{"formula": "Sr3CrN3", "sg": "#176", "xc": "r2SCAN", "DOS near EF (about ±0.4 eV) [states/eV per atom]": 0.259}
{"formula": "(100) TiGeSb surface", "sg": "#129", "case": "3.7 Å film", "xc": "PBEsol", "vacuum work function [eV]": 4.34}
{"formula": "TiGeSi", "sg": "P2/c", "case": "(001) surface, 12.1 Å film", "xc": "PBE", "DOS near EF (about ±0.2 eV) [states/eV per atom]": 0.593}
{"formula": "(001) bcc Fe surface", "case": "14.2 Å film", "xc": "WC", "vacuum work function [eV]": 3.96, "lab value": "work function 4.67 eV ((001) face)"}
{"formula": "AlIn2GaP3As", "sg": "#8", "xc": "r2SCAN", "remark": "doubtful: it includes the strain energy of another functional's geometry", "excess enthalpy over a mechanical mixture of Cm In3GaP3As and Cm Al3GaP3As [meV/atom]": -0.353}
{"formula": "CdHg3Te4", "sg": "#221", "xc": "PET-OMat-S (machine-learned potential)", "volume per atom [Å³/atom]": 29.0}
{"formula": "(111) vacancy-ordered double perovskite Cs2TeI6 surface", "case": "6.7 Å film", "xc": "SCAN", "remark": "doubtful: it includes the strain energy of another functional's geometry", "γ_surf [J m-2]": 0.07}
{"formula": "Hf4TaVNb2N8", "sg": "#42", "xc": "r2SCAN", "DOS near EF (about ±0.4 eV) [states/eV per atom]": 0.351, "excess enthalpy over a mechanical mixture of Pmm2 Hf2TaNbN4 and Pmm2 Hf2VNbN4 [meV/atom]": -5.036}
{"formula": "MnP2GeSe6", "case": "neutral Se vacancy in a sheet, 30-atom cell", "xc": "PBE", "total magnetic moment per cell [Bohr magnetons]": 15, "largest local spin magnetic moment μ_spin [Bohr magnetons]": 4.621}
{"formula": "Ge3N4", "sg": "I-43d", "xc": "PBEsol", "highest zone-center phonon frequency of the computed cell [cm⁻¹]": 834.2}
{"formula": "Be3Ga", "sg": "#187", "case": "v_Ga (q = 0) center, 48-atom cell", "xc": "PBE", "DOS near EF (about ±0.4 eV) [states/eV per atom]": 0.223}
{"formula": "(10-10) Li2HCl surface", "sg": "#166", "case": "6.7 Å film", "xc": "r2SCAN", "conduction band minimum below the vacuum level [eV]": 1.42}
{"formula": "InGa5P6", "sg": "Cm", "case": "(010) surface, 5.8 Å film", "xc": "PBEsol", "γ_surf [J m-2]": 0.89}
{"formula": "Cd4S3Te", "sg": "R-3m", "case": "(11-20) surface, 3.9 Å film", "xc": "r2SCAN", "γ_surf [J m-2]": 0.40}
{"formula": "BeSnP2", "case": "(110) film, about 10 Å thick (on the ordered crystal's own axes), with As for the outermost P", "xc": "PBEsol", "valence band maximum below the vacuum level [eV]": 4.92}
{"formula": "Be2IBr3", "sg": "#8", "xc": "PBE+D3(BJ)", "volume per atom [Å³/atom]": 28.6}
{"formula": "CaGe2", "sg": "#164", "case": "Ti_Ca center, 1 in 9", "xc": "PBEsol", "remark": "doubtful: it includes the strain energy of another functional's geometry", "substitutional energy [eV]": 1.60}
{"formula": "In2Al3As2Sb3", "sg": "#8", "case": "As_In (q = 0) center (next to 4 Sb), 30-atom cell", "xc": "r2SCAN", "mean radial displacement of the defect's first coordination shell (positive outward) [Å]": -0.024, "largest displacement of a host atom [Å]": 0.158}
{"formula": "tetragonal YC2", "sg": "#139", "case": "Sc_Y center, 1 in 8", "xc": "PBEsol", "substitutional energy [eV]": 0.45}
{"formula": "YB12", "sg": "Fm-3m", "case": "(001) surface, 7.5 Å film", "xc": "PBEsol", "vacuum work function [eV]": 5.26, "lab value": "YB12 (Fm-3m): work function 4.6 eV"}
{"formula": "CdCN2", "sg": "#12", "xc": "MACE-MPA-0 (machine-learned potential)", "volume per atom [Å³/atom]": 13.8, "lab value": "CdCN2 (R-3m): volume 13.10 Å³/atom (diffraction)"}
{"formula": "Hf2Te3S3", "case": "Se substituting for S (next to 2 Hf and 2 Te) in a sheet, 16.7% Se", "xc": "PBE", "z_max − z_min of the atomic positions [Å]": 6.887, "mean dopant–neighbour distance over the 4 closest atoms [Å]": 2.772, "areal strain based on area per atom [%]": 1.308}
{"formula": "Hf2Ti2NbN5", "sg": "#160", "case": "Hf_Nb (q = 0) center, 40-atom cell, from the pure elements", "xc": "r2SCAN", "remark": "doubtful", "formation energy [eV]": -1.65}
{"formula": "CsRb2Ga9", "sg": "#119", "xc": "PET-OMat-S (machine-learned potential)", "Debye temperature from elastic constants [K]": 224.6}
{"formula": "Sr4Zr2SnPbO12", "sg": "#83", "xc": "vdW-DF-cx", "remark": "doubtful", "mh* (harmonic average over directions) [m₀]": 2.642}
{"formula": "InGaSe2", "sg": "P-3m1", "case": "sheet, 2 layers", "xc": "HSE06@PBE", "conduction band minimum below the vacuum level [eV]": 4.13}
{"formula": "(110) chalcopyrite CuInSe2 surface", "sg": "#122", "case": "4.1 Å film", "xc": "revPBE+D3", "conduction band minimum below the vacuum level [eV]": 3.80, "lab value": "CuInSe2 (I-42d): electron affinity 4.58 eV"}
{"formula": "GeBiSbTe4", "sg": "#160", "case": "ultrathin sheet, 1 layer", "xc": "HSE06", "remark": "doubtful", "valence band maximum below the vacuum level [eV]": 5.47}
{"formula": "Ge3As4", "sg": "#159", "case": "v_Ge (q = 0) center (site 2 of 2), 28-atom cell, Ge-rich", "xc": "MACE-MPA-0 (machine-learned potential)", "formation energy [eV]": 0.62}
{"formula": "(100) CaAgNiP2 surface", "sg": "#119", "case": "6.1 Å film", "xc": "PBE", "vacuum work function [eV]": 3.71}
{"formula": "(10-11) LiAg3 surface", "sg": "#194", "case": "10.1 Å film", "xc": "r2SCAN", "Fermi-level density of states [states/eV per atom]": 0.256}
{"formula": "HfMoO5", "sg": "#26", "xc": "PBEsol", "Debye temperature from elastic constants [K]": 209.2}